Computed values

Calculations on CuCd₂Se₂I (P3m1) with HSE06 yield a calculated direct band gap of 1.37 eV.
With r2SCAN, we obtain for RaIn₄Te₇ (Pc) an E_form of -0.73 eV per atom.
Calculations on Y2(CN2)3 (C2/m) with r2SCAN yield a rigidity modulus of 46 GPa and an E-modulus of 122 GPa.
Calculations on RbK₂InAs₂ (Pbcm) with r²SCAN+rVV10 yield a volume of 33.5 A^3/atom.
Calculations on BiAl₂Te₄ (P4/nnc) with r2SCAN yield a magnetic moment of 0.00 μB per atom.
With r²SCAN+rVV10, we obtain for BaTe₂O₆ (Cmcm) a volume of 14.4 A^3/atom.
With r2SCAN, we obtain for ZnAl₂SiAs₄ (I-42m) a magnetic moment of 0.00 μB per atom.
Calculations on CdZnTeI₂ (Imm2) with r²SCAN with the gap of HSE06, with independent particles yield an extinction coefficient k of the film at 193 nm of 1.54 and a refractive index n of the film at 193 nm of 2.32.
With PBEsol, we obtain for La8BiP6S (Fm-3m) a calculated density of 5.82 g/cm³, a ΔE vs. competing phases of 49 meV atom⁻¹ and a total DOS at the Fermi energy of 0.19 per eV per atom.
Calculations on LiGa₆Si (R-3m) with r2SCAN yield a calculated density of 4.71 g/cm³, a ΔE vs. competing phases of 25 meV atom⁻¹ and a cohesion energy of 3.02 eV per atom.
With r2SCAN, we obtain for NbTeSe₄ (P2₁/c) (wavelength: 633, thickness: 10) a plasma energy (minimum over polarisation directions) of 0.56 eV, a ratio of the second-largest to the largest principal plasma energy of 0.95, a reflectivity R(λ = 633 nm) of 27 %, a localised surface plasmon Q factor (−ε1/ε2) for 633 nm light of 0.00, a L* colour parameter of 62 and an a* (CIE 1976 L*a*b*) of -5.
Calculations on Na₂NiTiO₄ (Pbcm) with r²SCAN+U yield a rigidity modulus of 72 GPa and an E-modulus of 182 GPa.
Calculations on perovskite RbCuF₃ (I4/mcm) with r2SCAN yield a minimum zone-centre optical phonon frequency over the two magnetic orderings of 87 cm-1 and a spin-induced phonon frequency shift at the Gamma point of 22 cm-1.
Calculations on W₅Te₂Se₂S₆ (P-6) with r²SCAN with independent particles and HSE06's gap, at long wavelengths yield an independent-particle birefringence Δn in the long-wavelength limit of 0.649 and a static refractive index in the independent-particle approximation of 3.54.
Calculations on KInThCl6 (P-6) with r²SCAN+rVV10 yield a calculated density of 4.22 g/cm³, a ΔE vs. competing phases of 9 meV atom⁻¹ and a cohesion energy of 4.15 eV per atom.
Calculations on columbite TiO₂ with HSE06 yield a volume of 10.1 A^3/atom. When TiO2 (P42/mnm) is measured, the volume is 10.39 Å³/atom (diffraction).